Simulation summary

* MoAsI (space group P-6m2): LDA formation energy 0.01 eV/atom
* TiPbBa2O6 (space group P4/mmm), P = 8 GPa: GGA-PBE volume 13.8 Å³/atom
* Al2SeS, sheet, +1% biaxial strain in its plane: GGA-PBEsol (remark: doubtful) electron affinity 4.08 eV
* Ga2GeSiO7 (space group Cm): LDA (remark: doubtful: it relaxed to a cell whose proportions differ from the given one's by over 8%) formation energy -2.29 eV/atom
* ZrMoSe8 (space group P422): SevenNet-l3i5 (machine-learned potential) (remark: without LO-TO splitting) highest zone-center phonon 221 cm-1
* Sr2ZrSnO6 (space group I4/m): LDA+U volume 13.2 Å³/atom
* GaInNiLa (space group Cmmm): revPBE density of states within about 0.2 eV of the Fermi level 0.740 states/eV per atom
* CuCo11O16 (space group P2/m): PBE+U volume 9.7 Å³/atom
* PtCo2Ni (space group P3m1): GGA-PBEsol density 12.99 g/cm³, mean distance to the nearest neighbour 2.457 Å, lattice constant a 2.595 Å, lattice constant c 8.141 Å, mean distance from the Pt site to its 12 nearest neighbours 2.619 Å
* HfNbSi2 (space group R-3m): r²SCAN volume 17.9 Å³/atom
* NbP (space group P-6m2), +1.5% (0001) biaxial strain: GGA-PBEsol (remark: without LO-TO splitting) highest zone-center phonon 367 cm-1 [measured: unstrained NbP (non-centrosymmetric body-centred tetragonal (NbAs type), I41md): highest zone-centre phonon 389.2 cm⁻¹ (single crystal, 300 K, polarized micro-Raman)]
* δ′-Ti2N, -3% (001) biaxial strain: GGA-PBE strain normal to the (001) plane 1.751 %